First-principles data

Task: estimate the DFT (r2SCAN) result for AgCu2Al (space group P-6m2, No. 187) (on the lattice of AgCu2Sn).
Answer: density of states N(E) averaged over approximately EF ± 0.2 eV 0.344 states/eV per atom, unscreened plasma energy averaged over polarisation directions 7.678 eV, in-plane Drude plasma frequency 7.876 eV, free-carrier plasma energy in the c direction 7.265 eV, ρ × λ (directional average) 9.203 10⁻¹⁶ Ω m² and ρλ perpendicular to the c-axis 8.822 10⁻¹⁶ Ω m²

Q: What does DFT-PBEsol give for B2 ruthenium aluminide (-2.25% biaxial strain in the (111) plane)?
A: The density of states N(E) averaged over approximately EF ± 0.2 eV is 0.743 states/eV per atom, the Fermi velocity averaged over the Fermi surface is 5.824 10⁵ m/s, the unscreened plasma energy averaged over polarisation directions is 8.091 eV, the in-plane Drude plasma frequency is 8.167 eV, the free-carrier plasma energy in the c direction is 7.936 eV and the ρ × λ (directional average) is 5.416 10⁻¹⁶ Ω m².

Q: What does DFT (r2SCAN) give for AlZrC2 (space group R-3m, No. 166)?
A: The density of states N(E) averaged over approximately EF ± 0.2 eV is 0.570 states/eV per atom, the Fermi velocity averaged over the Fermi surface is 4.483 10⁵ m/s, the unscreened plasma energy averaged over polarisation directions is 5.642 eV, the in-plane Drude plasma frequency is 5.856 eV, the free-carrier plasma energy in the c direction is 5.186 eV and the ρ × λ (directional average) is 7.969 10⁻¹⁶ Ω m².

Q: What does DFT-PBE give for Na (space group Im-3m)?
A: The density of states N(E) averaged over approximately EF ± 0.2 eV is 0.457 states/eV per atom, the Fermi velocity averaged over the Fermi surface is 10.74 10⁵ m/s, the unscreened plasma energy averaged over polarisation directions is 6.037 eV and the ρ × λ (directional average) is 13.98 10⁻¹⁶ Ω m².
Experiment gives it a plasma energy of 5.71 eV (bcc, optical).

Task: estimate the DFT (LDA) result for bcc potassium metal (+2% uniaxial strain along [110], other dimensions held).
Answer: density of states N(E) averaged over approximately EF ± 0.2 eV 0.664 states/eV per atom, Fermi velocity averaged over the Fermi surface 8.710 10⁵ m/s, unscreened plasma energy averaged over polarisation directions 4.680 eV, ρ × λ (directional average) 19.39 10⁻¹⁶ Ω m², strain energy per atom 0.806 meV per atom and uniaxial stress σ (positive in tension) 0.224 GPa
Experimentally, unstrained K (Im-3m) has a plasma energy of 3.94 eV (from optical plasma edge, core polarisation neglected).

Q: What does DFT-PBEsol give for CdTe (space group P63/mmc)?
A: The density of states N(E) averaged over approximately EF ± 0.2 eV is 0.246 states/eV per atom, the Fermi velocity averaged over the Fermi surface is 4.870 10⁵ m/s and the total energy per atom referenced to the zinc-blende (B3) structure is 154.8 meV per atom.

Q: What does DFT-PBE give for W2IrPt (space group Pmm2, No. 25)?
A: The density of states N(E) averaged over approximately EF ± 0.2 eV is 0.467 states/eV per atom and the Fermi velocity averaged over the Fermi surface is 5.562 10⁵ m/s.

Q: What does DFT (r2SCAN) give for NaTl-type lithium aluminide (+3% uniaxial strain along [111], other dimensions held)?
A: The density of states N(E) averaged over approximately EF ± 0.2 eV is 0.137 states/eV per atom, the unscreened plasma energy averaged over polarisation directions is 2.719 eV, the free-carrier plasma energy in the c direction is 3.211 eV, the ρ × λ (directional average) is 43.52 10⁻¹⁶ Ω m², the ρλ perpendicular to the c-axis is 56.58 10⁻¹⁶ Ω m² and the ρλ along the c-axis is 29.77 10⁻¹⁶ Ω m².

Q: What does DFT-PBE give for CaIr2 (space group Fd-3m) (on the lattice of SrIr2)?
A: The density of states N(E) averaged over approximately EF ± 0.2 eV is 1.070 states/eV per atom.

Task: estimate the DFT (r2SCAN) result for YGa2 (space group P6/mmm, No. 191).
Answer: density of states N(E) averaged over approximately EF ± 0.2 eV 0.354 states/eV per atom, Fermi velocity averaged over the Fermi surface 6.856 10⁵ m/s, unscreened plasma energy averaged over polarisation directions 4.781 eV, in-plane Drude plasma frequency 5.042 eV, free-carrier plasma energy in the c direction 4.211 eV and ρ × λ (directional average) 15.55 10⁻¹⁶ Ω m²

Q: What does DFT (r2SCAN) give for hcp elemental silver (space group P6_3/mmc, No. 194) (at 1.5 GPa)?
A: The density of states N(E) averaged over approximately EF ± 0.2 eV is 0.264 states/eV per atom, the Fermi velocity averaged over the Fermi surface is 14.27 10⁵ m/s, the unscreened plasma energy averaged over polarisation directions is 9.328 eV, the in-plane Drude plasma frequency is 9.353 eV, the free-carrier plasma energy in the c direction is 9.276 eV and the ρ × λ (directional average) is 8.360 10⁻¹⁶ Ω m².
When Ag (Fm-3m) at ambient pressure is measured, the plasma energy is 9.01 eV (Drude fit by eye to infrared optical constants), the plasma energy is 8.88 eV (Drude fit to reflectance) and the plasma energy is 9.1 eV (300 K, infrared Drude fit).

Task: estimate the DFT (LDA) result for ScAu2Mg (space group Fm-3m, No. 225).
Answer: density of states N(E) averaged over approximately EF ± 0.2 eV 0.495 states/eV per atom and Fermi velocity averaged over the Fermi surface 7.468 10⁵ m/s

Task: estimate the vdW-DF2 result for delta-Al3Ni2 (space group P-3m1).
Answer: density of states N(E) averaged over approximately EF ± 0.2 eV 0.275 states/eV per atom

Task: estimate the AM05 result for zirconium monosulfide (space group P4/nmm, No. 129).
Answer: density of states N(E) averaged over approximately EF ± 0.2 eV 0.663 states/eV per atom

Task: estimate the DFT-PBE result for ZnCu (space group Pmma) (on the lattice of AlCu).
Answer: density of states N(E) averaged over approximately EF ± 0.2 eV 0.297 states/eV per atom

Q: What does DFT-PBE give for hexagonal close-packed osmium (+0.75% shear strain between [0001] and [1-100])?
A: The density of states N(E) averaged over approximately EF ± 0.2 eV is 0.614 states/eV per atom, the Fermi velocity averaged over the Fermi surface is 7.729 10⁵ m/s, the strain energy per atom is 0.634 meV per atom and the σ_shear is 1.904 GPa.